Within PBE+D3(BJ), a sheet of MoSeTe (P63mc) (2 layers) is found to have a mean nearest-neighbour distance of 2.599 Å, a thickness d from the bottommost to the topmost atom of 10.11 Å and an average spacing between neighboring layers of 6.615 Å. Within DFT (r2SCAN), MnP-type NiGe(100) (d_slab = 10.6 Å) is found to have an electronic DOS in a window of about ±0.2 eV centered on the Fermi energy of 0.423 states/eV per atom. Within HSE06@PBE, rhombohedral YOF(0001) (R-3m) (d_slab = 6.3 Å) is found to have a calculated minimum direct energy gap of 6.580 eV. In the lab, bulk YOF (R-3m) shows a band gap of 7.2 eV (powder). Within vdW-DF-C09, Zr-site Nb in anatase-type ZrO2 (I4_1/amd) (1 out of 10) (remark: doubtful: it includes the strain energy of another functional's geometry) is found to have a substitutional energy of 3.39 eV. orthorhombic Pd1 Pt1 Si2(100) (Pmn2_1) (d_slab = 5.4 Å) was studied in DFT (r2SCAN), where its work function equals 4.75 eV. Within vdW-DF-cx, the (010) surface of CsGaSe3 (P21/c) (12.8 Å film) is found to have an E_vac − E_VBM of 4.12 eV. α-PbO2-type GeO2 (Pbcn) was studied in PBE0@PBE, where its calculated E_gap equals 3.87 eV. Measurements on GeO2 (rutile, P42/mnm) find an optical gap of 5.35 eV (direct-allowed transition). The neutral O vacancy (site 4 of 6) in orthorhombic Hf3 Nb1 O8 (Pmm2) (calculated in a cell of 24 atoms) was studied in DFT-PBE, where its maximum host-atom displacement equals 0.291 Å. S-site Se in vaesite (NiS2) (1 out of 16) was studied in DFT (LDA) (remark: doubtful: it includes the strain energy of another functional's geometry), where its substitutional energy equals 0.65 eV. S-site Se (next to 3 Hf) in trigonal Hf2 Nb1 S2 Te4 (P3m1) (1 out of 8) was studied in DFT (LDA), where its electronic DOS in a window of about ±0.4 eV centered on the Fermi energy equals 0.457 states/eV per atom. orthorhombic B2 Co1 Ni1 (Amm2) was studied in DFT-PBE, where its electronic DOS in a window of about ±0.4 eV centered on the Fermi energy equals 0.475 states/eV per atom. A (0001)-oriented film of Tl (~14 Å thick, outermost Tl replaced by Al) was studied in DFT-PBE, where its calculated E_gap equals 0.00 eV. Within HSE06@PBE, orthorhombic As1 Ga3 P2(100) (Imm2) (d_slab = 3.9 Å) is found to have an E_vac − E_VBM of 5.89 eV. Mo-site Cr (next to 5 S and 1 Se) in monoclinic ordered W0.5Mo0.5S1.25Se0.75 (Cm) (1 out of 4) was studied in PBE+D3(BJ) (remark: doubtful), where its substitutional energy equals 0.82 eV. monoclinic ordered Ge0.5Si0.5O2 (C2) was studied in PBE+D3(BJ), where its calculated maximum bandgap in the neighbourhood of the Fermi energy equals 3.704 eV and its calculated energy gap between occupied and unoccupied states equals 3.704 eV. Within DFT (r2SCAN), the (11-20) surface of IrPd (R-3m) (6.8 Å film) is found to have a work function of 4.80 eV. A 2D sheet of orthorhombic ordered W0.5Mo0.5Se2 (Pmma) (2L) was studied in DFT-PBE, where its conduction band minimum below the vacuum level equals 3.84 eV. Within AM05, the (100) surface of FeTeS (Pmn21) (9.0 Å film) (remark: doubtful) is found to have a surface energy per unit area of 1.07 J/m². cubic Ca1 H3 Ni1 (Pm-3m) was studied in SCAN, where its electronic DOS in a window of about ±0.4 eV centered on the Fermi energy equals 0.162 states/eV per atom. Within DFT (LDA), SnSi2Ge3 (Cmc21) is found to have an E_mix (ref. SiGe and SnGe, both P63mc) of 5.875 meV per atom. The neutral Au vacancy (next to 12 Au) in cubic Ag1 Au7 (Fm-3m) (calculated in a cell of 32 atoms) was studied in DFT (r2SCAN), where its mean radial displacement of the defect's first coordination shell (positive outward) equals -0.063 Å and its maximum host-atom displacement equals 0.063 Å. O-site N (next to 1 Zr) in tetragonal ordered PbZr0.5Ti0.5O3 (P4mm) (1 out of 18) was studied in r²SCAN+rVV10 (remark: doubtful), where its net magnetic moment of the simulation cell (spin only) equals 1 μ_B and its maximum site-projected spin moment equals 0.520 μ_B. The (001) surface of Al4GeO8 (C2/m) (7.6 Å film) was studied in DFT-PBE, where its E_vac − E_VBM equals 6.59 eV. monoclinic B2 C3 Th3(110) (P2/m) (d_slab = 10.4 Å) was studied in DFT-PBEsol, where its work function equals 2.73 eV. orthorhombic ordered Sc0.5Al0.5N(010) (Pna2_1) (d_slab = 10.3 Å) was studied in r²SCAN+rVV10, where its calculated minimum direct energy gap equals 2.953 eV. Within DFT-PBEsol, Fe7WNi2 (Amm2) is found to have a cell volume per atom of 11.3 Å³/atom. The (10-10) surface of wurtzite MgTe (P63mc) (15.8 Å film) was studied in SCAN (remark: doubtful: it includes the strain energy of another functional's geometry), where its surface energy per unit area equals 0.36 J/m². monoclinic Be1 Cd4 Se2 Te3 (Cm) was studied in PET-OMAD-S (machine-learned potential) (remark: without LO-TO splitting), where its maximum zone-center phonon frequency (no LO-TO splitting) equals 472 cm^-1. The neutral O interstitial in cubic As1 In1 Mo6 (Pm-3) (32-atom host supercell, chemical potentials taken from the elemental phases) was studied in DFT (LDA) (remark: doubtful: it includes the strain energy of another functional's geometry), where its E_f equals 0.31 eV. In (Fm-3m) was studied in DFT (LDA) (remark: doubtful), where its electronic DOS in a window of about ±0.4 eV centered on the Fermi energy equals 0.478 states/eV per atom. A 2D sheet of monoclinic Bi1 S1 Sb1 Te2 (C2/m) (1 layer thick) was studied in PBE0@PBE, where its calculated minimum direct energy gap equals 2.061 eV. The neutral O vacancy (next to 1 Al) in trigonal Al2 Mg1 O6 Ti1 (P-3m1) (calculated in a cell of 40 atoms) was studied in DFT-PBEsol (remark: doubtful: the moment doesn't fit the electron count, so bands are partly filled on this k-mesh), where its net magnetic moment of the simulation cell (spin only) equals 0.865 μ_B and its maximum site-projected spin moment equals 0.076 μ_B.